GaSrF5 (space group Immm, orthorhombic) was studied in HSE06 hybrid DFT, where its computed bandgap equals 8.16 eV. BiOF (space group R-3m, rhombohedral) (under an applied pressure of 3 GPa) was studied in r2SCAN meta-GGA, where its computed bandgap equals 3.37 eV. When BiOF (P4/nmm) is measured, the optical gap is 3.67 eV (from a Tauc plot for an indirect gap, at an unstated temperature, by diffuse reflectance, on a powder). Within optPBE-vdW, Mo3GeSi5 (space group I4mm) is found to have a computed bandgap of 0.00 eV. CrNaS2 (space group P-3m1, trigonal) (lattice fixed to that of NaRhS2) was studied in HSE06 hybrid DFT, where its computed bandgap equals 2.43 eV. YNaK2Cl6 (space group R-3, rhombohedral) ((0001) biaxial strain, ε = +3%) was studied in GLLB-SC, where its computed bandgap equals 9.07 eV. In4Pt3Pd (space group Im-3m, cubic) (uniaxial strain ε = -0.75% along [110]) was studied in HSE06 hybrid DFT, where its computed bandgap equals 0.00 eV. Within HSE06 hybrid DFT, NiAs-type BeTe (space group P63/mmc, hexagonal) (under an applied pressure of 20 GPa) is found to have a computed bandgap of 0.00 eV. Experimentally, BeTe (zinc blende, F-43m) at ambient pressure has a band gap of 2.8 eV (300 K, indirect, optical reflection). HP1-SiS2 (space group P21/c, monoclinic) was studied in HSE06+D3, where its computed bandgap equals 4.32 eV.